Computed values

compound & space group & theory & result & expt. \\
\hline
CoCuAl$_3$ & P3m1 & EAM (force field) & G$_{VRH}$ 15.83 GPa; Young's modulus (Voigt–Reuss–Hill average) 44.83 GPa; elastic stiffness coefficient c$_{11}$ 113.2 GPa; elastic stiffness coefficient c$_{12}$ 97.03 GPa; elastic stiffness coefficient c$_{13}$ 64.70 GPa; elastic stiffness coefficient c$_{33}$ 127.8 GPa & - \\
ZnHfO$_3$ & C2/m & SevenNet-l3i5+D3(BJ) (machine-learned potential) & G$_{VRH}$ 45.72 GPa; Young's modulus (Voigt–Reuss–Hill average) 122.6 GPa; Γ-point frequency of the computational cell's topmost phonon branch 690.8 cm⁻¹; ν (Hill average) 0.341; longitudinal sound velocity v$_l$ (polycrystalline) 4.929 km s⁻¹; polycrystalline transverse sound velocity 2.424 km s⁻¹ & - \\
YSc$_2$InN$_4$ & I4/mmm & PET-MAD-S 1.6 (machine-learned potential) & G$_{VRH}$ 122.5 GPa; Young's modulus (Voigt–Reuss–Hill average) 299.9 GPa; elastic stiffness coefficient c$_{11}$ 330.6 GPa; elastic stiffness coefficient c$_{12}$ 92.58 GPa; elastic stiffness coefficient c$_{13}$ 112.9 GPa; elastic stiffness coefficient c$_{33}$ 336.5 GPa & - \\
In3Ga2AlP6 & Pm & PET-OMat-S (machine-learned potential) & G$_{VRH}$ 37.16 GPa; Young's modulus (Voigt–Reuss–Hill average) 94.41 GPa; Γ-point frequency of the computational cell's topmost phonon branch 399.7 cm⁻¹; excess enthalpy over a mechanical mixture of Pm Ga$_5$AlP$_6$ and Pm In$_5$AlP$_6$ 12.86 meV per atom; ν (Hill average) 0.270; estimated Vickers hardness (empirical correlation) 5.611 GPa & - \\
rhombohedral GeTe & - & LDA & G$_{VRH}$ 34.62 GPa; Young's modulus (Voigt–Reuss–Hill average) 82.30 GPa; elastic stiffness coefficient c$_{11}$ 110.1 GPa; elastic stiffness coefficient c$_{12}$ 20.15 GPa; elastic stiffness coefficient c$_{13}$ 24.50 GPa; elastic stiffness coefficient c$_{33}$ 55.52 GPa & shear modulus = 23.4 GPa (ultrasonic pulse-echo time of flight), Young's modulus = 58.5 GPa (rhombohedral, ceramic, 300 K, derived from ultrasonic sound velocities) \\
Ti$_3$Nb$_3$Al$_2$C$_4$ & P$\bar{3}$m1 & SevenNet-l3i5 (machine-learned potential) & G$_{VRH}$ 87.43 GPa; Young's modulus (Voigt–Reuss–Hill average) 225.2 GPa; elastic stiffness coefficient c$_{11}$ 309.2 GPa; elastic stiffness coefficient c$_{12}$ 118.1 GPa; elastic stiffness coefficient c$_{13}$ 113.4 GPa; elastic stiffness coefficient c$_{33}$ 285.1 GPa & - \\
In6 S1 Se4 Te1 & #8 & SevenNet-l3i5+D3(BJ) (machine-learned potential) & G$_{VRH}$ 11.16 GPa; Young's modulus (Voigt–Reuss–Hill average) 29.33 GPa; ν (Hill average) 0.313 & - \\
ordered Mg$_{0.25}$Zn$_{0.75}$O & P$\bar{4}$3m & LDA & G$_{VRH}$ 41.68 GPa; Young's modulus (Voigt–Reuss–Hill average) 114.6 GPa; excess enthalpy over a mechanical mixture of F$\bar{4}$3m ZnO and F$\bar{4}$3m MgO -9.748 meV per atom & - \\
CoCuGaAs & Pmn2$_1$ & PET-OMat-S (machine-learned potential) & G$_{VRH}$ 43.40 GPa; Young's modulus (Voigt–Reuss–Hill average) 115.5 GPa & - \\
Sr$_8$Pt$_3$Au$_5$As$_8$ & Amm2 & MACE-MPA-0 (machine-learned potential) & G$_{VRH}$ 33.66 GPa; Young's modulus (Voigt–Reuss–Hill average) 85.64 GPa; Γ-point frequency of the computational cell's topmost phonon branch 192.5 cm⁻¹; excess enthalpy over a mechanical mixture of P63/mmc SrPtAs and P63/mmc SrAuAs -1.736 meV per atom & - \\
ordered Hf$_{0.5}$Zr$_{0.5}$N & P$\bar{6}$m2 & PBE & G$_{VRH}$ 150.9 GPa; Young's modulus (Voigt–Reuss–Hill average) 378.1 GPa; elastic stiffness coefficient c$_{11}$ 495.8 GPa; elastic stiffness coefficient c$_{12}$ 144.6 GPa; elastic stiffness coefficient c$_{13}$ 121.1 GPa; elastic stiffness coefficient c$_{33}$ 529.0 GPa & - \\
BaCa$_2$PbO & P4/mmm & revPBE+D3(BJ) & G$_{VRH}$ 33.42 GPa; Young's modulus (Voigt–Reuss–Hill average) 80.53 GPa; Γ-point frequency of the computational cell's topmost phonon branch 295.2 cm⁻¹ & - \\
Al$_4$AsP$_2$Sb & Cm & GFN1-xTB (tight binding) & G$_{VRH}$ 18.58 GPa; Young's modulus (Voigt–Reuss–Hill average) 50.89 GPa; Γ-point frequency of the computational cell's topmost phonon branch 426.4 cm⁻¹; excess enthalpy over a mechanical mixture of Cm Al$_4$As$_3$Sb and Cm Al$_4$P$_3$Sb -13.43 meV per atom & - \\
TiTaAl2 & Pmmm & MACE-MPA-0 (machine-learned potential) & G$_{VRH}$ 68.87 GPa; Young's modulus (Voigt–Reuss–Hill average) 180.2 GPa; ν (Hill average) 0.308; longitudinal sound velocity v$_l$ (polycrystalline) 5.870 km s⁻¹; polycrystalline transverse sound velocity 3.093 km s⁻¹; Θ$_D$ (elastic) 406.0 K & - \\
CuAu-ordered GaSb$_{0.5}$As$_{0.5}$ & - & PET-OMat-S (machine-learned potential) & G$_{VRH}$ 33.04 GPa; Young's modulus (Voigt–Reuss–Hill average) 81.66 GPa; excess enthalpy over a mechanical mixture of F$\bar{4}$3m GaSb and F$\bar{4}$3m GaAs 26.52 meV per atom; ν (Hill average) 0.236; longitudinal sound velocity v$_l$ (polycrystalline) 4.289 km s⁻¹; polycrystalline transverse sound velocity 2.522 km s⁻¹ & - \\
K$_2$Bi$_3$Pb & R$\bar{3}$m & PET-OMat-S (machine-learned potential) & G$_{VRH}$ 7.16 GPa; Young's modulus (Voigt–Reuss–Hill average) 19.67 GPa; Γ-point frequency of the computational cell's topmost phonon branch 94.55 cm⁻¹; ν (Hill average) 0.374; longitudinal sound velocity v$_l$ (polycrystalline) 2.278 km s⁻¹; polycrystalline transverse sound velocity 1.023 km s⁻¹ & - \\
Ag$_2$TaSbO$_6$ & R$\bar{3}$ & MACE-MPA-0 (machine-learned potential) & G$_{VRH}$ 72.15 GPa; Young's modulus (Voigt–Reuss–Hill average) 187.9 GPa; Γ-point frequency of the computational cell's topmost phonon branch 771.6 cm⁻¹; ν (Hill average) 0.302; longitudinal sound velocity v$_l$ (polycrystalline) 5.587 km s⁻¹; polycrystalline transverse sound velocity 2.976 km s⁻¹ & - \\
BaSrMg2 & Cm & PET-MAD-S 1.6 (machine-learned potential) & G$_{VRH}$ 8.76 GPa; Young's modulus (Voigt–Reuss–Hill average) 22.47 GPa; ν (Hill average) 0.282; longitudinal sound velocity v$_l$ (polycrystalline) 3.168 km s⁻¹; polycrystalline transverse sound velocity 1.745 km s⁻¹; Θ$_D$ (elastic) 170.1 K & - \\
FeW$_3$ & Fm$\bar{3}$m & EAM (force field) & G$_{VRH}$ 125.6 GPa; Young's modulus (Voigt–Reuss–Hill average) 323.4 GPa; elastic stiffness coefficient c$_{11}$ 394.7 GPa; elastic stiffness coefficient c$_{12}$ 182.6 GPa; elastic stiffness coefficient c$_{44}$ 140.7 GPa; ν (Hill average) 0.287 & - \\
In$_5$Ga$_2$AlSb$_8$ & Amm2 & PBE & G$_{VRH}$ 22.01 GPa; Young's modulus (Voigt–Reuss–Hill average) 55.71 GPa; ν (Hill average) 0.266; estimated Vickers hardness (empirical correlation) 3.323 GPa & - \\
CoPd$_2$Ni$_2$ & I4mm & PET-OMat-S (machine-learned potential) & G$_{VRH}$ 74.96 GPa; Young's modulus (Voigt–Reuss–Hill average) 196.9 GPa; elastic stiffness coefficient c$_{11}$ 299.4 GPa; elastic stiffness coefficient c$_{12}$ 88.79 GPa; elastic stiffness coefficient c$_{13}$ 145.5 GPa; elastic stiffness coefficient c$_{33}$ 228.8 GPa & - \\
SnPb$_3$Ge$_4$ & Amm2 & PET-MAD-S 1.6 (machine-learned potential) & G$_{VRH}$ 18.96 GPa; Young's modulus (Voigt–Reuss–Hill average) 50.07 GPa; Γ-point frequency of the computational cell's topmost phonon branch 209.0 cm⁻¹; ν (Hill average) 0.321; longitudinal sound velocity v$_l$ (polycrystalline) 3.247 km s⁻¹; polycrystalline transverse sound velocity 1.669 km s⁻¹ & - \\
Sn & I4/mmm & r²SCAN+rVV10 & G$_{VRH}$ 19.65 GPa; Young's modulus (Voigt–Reuss–Hill average) 50.88 GPa; elastic stiffness coefficient c$_{11}$ 62.16 GPa; elastic stiffness coefficient c$_{12}$ 31.05 GPa; elastic stiffness coefficient c$_{13}$ 26.29 GPa; elastic stiffness coefficient c$_{33}$ 81.79 GPa & Sn (I41/amd): shear modulus = 20 GPa; Sn (tetragonal (white tin), I41/amd): Young's modulus = 53 GPa \\
Hf6C5 & C2/m & SevenNet-0 (machine-learned potential) & G$_{VRH}$ 111.6 GPa; Young's modulus (Voigt–Reuss–Hill average) 284.0 GPa & - \\
PdCrSb$_2$ & P$\bar{3}$m1 & SevenNet-0 (machine-learned potential) & G$_{VRH}$ 18.82 GPa; Young's modulus (Voigt–Reuss–Hill average) 53.09 GPa; elastic stiffness coefficient c$_{11}$ 107.4 GPa; elastic stiffness coefficient c$_{12}$ 93.47 GPa; elastic stiffness coefficient c$_{13}$ 83.99 GPa; elastic stiffness coefficient c$_{33}$ 169.2 GPa & - \\
CsRb3Ba4I12 & Pm & PET-MAD-S 1.6 (machine-learned potential) & G$_{VRH}$ 5.97 GPa; Young's modulus (Voigt–Reuss–Hill average) 15.44 GPa; Γ-point frequency of the computational cell's topmost phonon branch 125.5 cm⁻¹; excess enthalpy over a mechanical mixture of Pnma CsBaI$_3$ and Pnma RbBaI$_3$ 0.329 meV per atom; ν (Hill average) 0.293; longitudinal sound velocity v$_l$ (polycrystalline) 2.188 km s⁻¹ & - \\
Cs$_3$V$_2$CrF$_{12}$ & Amm2 & PET-OMat-S (machine-learned potential) & G$_{VRH}$ 15.44 GPa; Young's modulus (Voigt–Reuss–Hill average) 39.03 GPa; Γ-point frequency of the computational cell's topmost phonon branch 582.5 cm⁻¹; excess enthalpy over a mechanical mixture of P$\bar{6}$2m CsVF$_4$ and P$\bar{6}$2m CsCrF$_4$ 0.356 meV per atom; ν (Hill average) 0.264; longitudinal sound velocity v$_l$ (polycrystalline) 3.544 km s⁻¹ & - \\
Ti$_4$Ta$_2$MoWSi$_8$ & Amm2 & PET-MAD-S 1.6 (machine-learned potential) & G$_{VRH}$ 72.32 GPa; Young's modulus (Voigt–Reuss–Hill average) 188.5 GPa; Γ-point frequency of the computational cell's topmost phonon branch 421.8 cm⁻¹; excess enthalpy over a mechanical mixture of Pmm2 Ti$_2$TaMoSi$_4$ and Pmm2 Ti$_2$TaWSi$_4$ 1.739 meV per atom; ν (Hill average) 0.303; longitudinal sound velocity v$_l$ (polycrystalline) 5.867 km s⁻¹ & - \\
CoNiAl2O6 & R3 & PET-OMat-S (machine-learned potential) & G$_{VRH}$ 109.0 GPa; Young's modulus (Voigt–Reuss–Hill average) 276.9 GPa; Γ-point frequency of the computational cell's topmost phonon branch 683.1 cm⁻¹; excess enthalpy over a mechanical mixture of R$\bar{3}$ CoAlO$_3$ and R$\bar{3}$ NiAlO$_3$ 2.500 meV per atom; ν (Hill average) 0.271; longitudinal sound velocity v$_l$ (polycrystalline) 8.404 km s⁻¹ & - \\
Zn$_2$Hg$_2$S$_3$Se & Pmm2 & r2SCAN & G$_{VRH}$ 21.83 GPa; Young's modulus (Voigt–Reuss–Hill average) 58.88 GPa; Γ-point frequency of the computational cell's topmost phonon branch 299.8 cm⁻¹; ν (Hill average) 0.348; longitudinal sound velocity v$_l$ (polycrystalline) 3.870 km s⁻¹; polycrystalline transverse sound velocity 1.866 km s⁻¹ & - \\
LiCaZr2Pt12 & I4/mmm & PET-OMat-S (machine-learned potential) & G$_{VRH}$ 74.58 GPa; Young's modulus (Voigt–Reuss–Hill average) 196.1 GPa; Γ-point frequency of the computational cell's topmost phonon branch 346.5 cm⁻¹; excess enthalpy over a mechanical mixture of P4/mmm CaZrPt$_6$ and P4/mmm LiZrPt$_6$ 16.50 meV per atom & - \\
Al$_2$Ga$_2$AsPSb$_2$ & Pm & PBE & G$_{VRH}$ 32.93 GPa; Young's modulus (Voigt–Reuss–Hill average) 82.53 GPa; Γ-point frequency of the computational cell's topmost phonon branch 358.6 cm⁻¹; excess enthalpy over a mechanical mixture of Pm AlGaPSb and Pm AlGaAsSb 2.454 meV per atom; ν (Hill average) 0.253; estimated Vickers hardness (empirical correlation) 4.972 GPa & - \\